Formula	Symmetry	System	Method	Cell volume per atom [A^3/atom]	observed
RbAuC<sub>2</sub>N<sub>2</sub>	R-3, No. 148	+0.8% biaxial strain in the (0001) plane	PBE	27.6	unstrained RbAuC2N2 (C2/c): volume = 22.07 Å³/atom (diffraction)